DFT results

Fe-Pd-Ni compound FePdNi (Imm2) by PBEsol => volume 12.2 Å³ per atom
silver thallium manganese telluride (AgTlMnTe2) (F222), at 2 GPa by PBEsol => volume 25.3 Å³ per atom
zirconium germanide (Zr5Ge3) (P63/mcm), at 6 GPa by r2SCAN => volume 19.0 Å³ per atom
GaSbAl4N2P4 (Cm) by r2SCAN => volume 18.0 Å³ per atom
Ir-Ag compound IrAg7 (Fm-3m), at 12 GPa by CHGNet 0.3.0 (machine-learned potential) => volume 16.1 Å³ per atom
CdI2-type SiS2 (P-3m1) by HSE06+D3 => volume 18.3 Å³ per atom [experiment: SiS2 (I-42d): volume 21.34 Å³/atom (diffraction)]
Sc-Cu compound Sc3Cu4 (I4/mmm), +1.6% biaxial strain in the (001) plane by SevenNet-0 (machine-learned potential) => volume 16.7 Å³ per atom
Cu2HgSiSe4 (I-42m) by r2SCAN => volume 22.5 Å³ per atom
zirconium copper silicide (ZrCuSi) (P63/mmc) by OFR2 => volume 15.6 Å³ per atom
C4H16B5NO11 (P1), +1.5% biaxial strain in the (001) plane by SevenNet-0+D3(BJ) (machine-learned potential) => volume 9.5 Å³ per atom [experiment: unstrained C4H16B5NO11 (P1): volume 9.50 Å³/atom (120 K, diffraction)]
rubidium fluoride (R3m) by PBEsol => volume 22.0 Å³ per atom [experiment: RbF (Fm-3m): volume 22.43 Å³/atom (diffraction)]
O3-sodium cobalt oxide by PET-OMat-S (machine-learned potential) => volume 9.6 Å³ per atom
Ga5NPAs3 (Cm), at 4 GPa by PBEsol => volume 18.6 Å³ per atom
CsNaLiSb (P21/m) by PBEsol => volume 37.2 Å³ per atom
Zr-Pd-Cu compound ZrPd2Cu (I4/mmm), -1.5% biaxial strain in the (110) plane by SevenNet-l3i5 (machine-learned potential) => volume 15.8 Å³ per atom
RbSeO2F (P21/m) by vdW-DF-cx => volume 20.0 Å³ per atom